Formula, Symmetry, Case, Theory, Remark, Result, observed
NbS4W, P-6m2, "biaxial ε∥ = -0.5%, (0001) plane", LAK, -, D(E) averaged from about 0.2 eV below to about 0.2 eV above EF 0.413 states/eV per atom, -
WMoS2Se2, P3m1, -3% biaxial strain in the (0001) plane, PBE+D3(BJ), -, atomic volume 17.6 Å3/atom, -
NiSi, Pmmn, -2.25% uniaxial strain along [100], LDA, -, lowest zone-centre optic mode frequency (negative when imaginary) 177.3 1/cm, -
NiAuSn8, C222, -, vdW-DF-cx, -, D(E) averaged from about 0.2 eV below to about 0.2 eV above EF 0.415 states/eV per atom, -
Al3CoPt4, P3m1, -, GGA-PBEsol, -, D(E) averaged from about 0.2 eV below to about 0.2 eV above EF 0.653 states/eV per atom; spin polarisation near the Fermi level -25.44 %; maximum atom-resolved spin moment 1.062 Bohr magnetons, -
Ta6O, C2/m, -3% biaxial strain in the (001) plane, MACE-MPA-0 (machine-learned potential), -, atomic volume 16.2 Å3/atom, -
hexagonal B2Hf, -, "ε_[0001] = -1.6%, uniaxial", MACE-MPA-0 (machine-learned potential), without LO-TO splitting, highest Γ-point phonon frequency 714 1/cm, -
CdPbS2, R-3m, lattice parameters set to PbCdSe2 values, revPBE, -, calculated E_gap 1.06 eV, -
AlGaNP, R3m, lattice parameters set to GaAlNAs values, GGA-PBE, -, calculated E_gap 0.00 eV, -
CuI4Na3, R-3m, -, HSEsol, -, "calculated direct gap Eg,dir 3.231 eV", -
L10 AgAu, P4/mmm, +1% uniaxial strain along [100], PET-OMat-S (machine-learned potential), -, atomic volume 17.8 Å3/atom, -
CFe10Si6, P-31m, -, GGA-PBE, -, maximum atom-resolved spin moment 1.560 Bohr magnetons, -
S2Se2SnW, -, 2D sheet, LDA, -, D(E) averaged from about 0.2 eV below to about 0.2 eV above EF 0.324 states/eV per atom, -
AsCl2Fe4P, P4mm, (100)-layered antiferromagnetic order, PBE+D3(BJ), -, mass per unit volume 4.934 g/cm^3; average nearest-neighbor distance 2.247 Å, -
AsSb, R3m, -, GGA-PBEsol, doubtful, D(E) averaged from about 0.2 eV below to about 0.2 eV above EF 0.049 states/eV per atom, -
zinc-blende InP, F-43m, -, HSE06@PBE, -, "calculated direct gap Eg,dir 1.068 eV", band gap 1.35 eV (cubic (-43m))
2H-AlN, -, -, r²SCAN, without LO-TO splitting, highest Γ-point phonon frequency 745 1/cm, "AlN (F-43m): highest zone-centre phonon 646 cm⁻¹ (film, infrared spectroscopic ellipsometry)"
FeNi, R-3m, -, GGA-PBEsol, doubtful: it includes the strain energy of another functional's geometry, energy per atom referenced to the C2/m structure 29.80 meV per atom, -
RuNbN2, P3m1, at 6 GPa, GGA-PBEsol, -, D(E) averaged from about 0.2 eV below to about 0.2 eV above EF 0.374 states/eV per atom; mean Fermi speed 5.388 10⁵ m/s, -
Hg4SSe2Te, P3m1, lattice parameters set to Cd4SSe2Te values, Stillinger-Weber (force field), without LO-TO splitting, highest Γ-point phonon frequency 332 1/cm, -
GeBi2S2Te2, -, sheet, GGA-PBEsol, doubtful, ionisation energy 5.25 eV, -
LaTaO4, Cmc21, -, GGA-PBEsol, -, atomic volume 13.5 Å3/atom, volume 13.72 Å³/atom (diffraction)
CrF6HgRb2, Fm-3m, -, WC, -, D(E) averaged from about 0.2 eV below to about 0.2 eV above EF 0.888 states/eV per atom; spin polarisation near the Fermi level 71.95 %; maximum atom-resolved spin moment 1.790 Bohr magnetons, -
O4ScTa, Pnc2, -, LDA, -, electron effective mass m* 1.34 m_e, -
Pt2MnGa, Fm-3m, -, LDA, -, D(E) averaged from about 0.2 eV below to about 0.2 eV above EF 0.552 states/eV per atom; mean Fermi speed 5.564 10⁵ m/s; spin polarisation near the Fermi level -21.28 %; maximum atom-resolved spin moment 3.583 Bohr magnetons, -
AsIn2P, Pmn21, +1.5% shear deformation between [010] and [001], PET-OMAD-S (machine-learned potential), -, elastic strain energy 0.473 meV per atom; shear stress τ 0.362 GPa, -
Ga5N6Y, Cm, -, GGA-PBE, -, electron effective mass m* 0.18 m_e, -
cubic BaO3Ti, Pm-3m, +0.75% shear deformation between [110] and [001], PET-OMAD-S (machine-learned potential), without LO-TO splitting, highest Γ-point phonon frequency 457 1/cm, "unstrained BaO3Ti (P4mm): highest zone-centre phonon 515 cm⁻¹ (single crystal, Raman)"
2H-CSi, P63mc, +0.75% shear deformation between [1-100] and [0001], GGA-PBEsol, -, electron effective mass m* 0.35 m_e, "unstrained CSi (α, wurtzite, P63mc): electron mass 0.6 m_e"
Na2O5Sn2, P4/mmm, -, GGA-PBE, -, lowest zone-centre optic mode frequency (negative when imaginary) -49.73 1/cm, -
As3AuIn3P, Amm2, -, SevenNet-l3i5 (machine-learned potential), -, lowest zone-centre optic mode frequency (negative when imaginary) 25.60 1/cm, -
wurtzite ClCu, P63mc, "ε_biax = +3% in the (0001) plane, all other strains zero", PET-OMat-S (machine-learned potential), without LO-TO splitting, highest Γ-point phonon frequency 228 1/cm, "unstrained ClCu (F-43m): highest zone-centre phonon 173 cm⁻¹ (single crystal, 80 K, Raman)"